{"compound": "zinc cadmium selenide ZnCdSe2", "space_group": "P3m1, no. 156", "experimental value": "ZnCdSe2 (alloy, F-43m): band gap 2.1 eV (experimental value quoted from Adachi's 2009 compilation)", "method": "DFT (PBE)", "theoretical maximum bandgap in the neighbourhood of the Fermi energy [eV]": 0.621, "theoretical electronic gap between occupied and empty levels [eV]": 0.621}
{"compound": "tantalum molybdenum nitride TaMoN2", "space_group": "P-3m1, no. 164", "method": "DFT (PBEsol)", "a-axis lattice constant [Å]": 2.865, "unit-cell edge length c [Å]": 5.736}
{"compound": "cobalt nickel silicide CoNiSi4", "space_group": "R-3m, no. 166", "method": "r2SCAN meta-GGA", "a-axis lattice constant [Å]": 3.769, "unit-cell edge length c [Å]": 18.49}
{"compound": "Al3AsSb2", "space_group": "Imm2", "system": "(010) surface, 19.1 Å film", "method": "PBE+D3(BJ)", "remark": "doubtful: it includes the strain energy of another functional's geometry", "specific surface energy [J/m^2]": 0.77}
{"compound": "chalcopyrite BeGeP2", "system": "B(Be) center, 1 in 8", "method": "revPBE", "remark": "doubtful: it includes the strain energy of another functional's geometry", "energy of substitution [eV]": 1.39}
{"compound": "MoRu3", "space_group": "P63/mmc", "system": "V substituting for Mo, 25% V", "method": "r2SCAN+SOC", "average DOS within approximately ±0.4 eV of the Fermi level [states/eV per atom]": 0.995}
{"compound": "Ge2Sn(11-20) slab", "space_group": "P-3m1, no. 164", "system": "8.4 Å film, hydrogen-capped", "method": "r2SCAN meta-GGA", "remark": "doubtful: it includes the strain energy of another functional's geometry", "excess energy per unit surface area vs. the bulk and free H2 molecules [J/m^2]": 0.362}
{"compound": "IrNi2Au intermetallic", "space_group": "Pmmm, no. 47", "system": "(110) surface, 4.3 Å film", "method": "DFT (PBE)", "specific surface energy [J/m^2]": 1.55}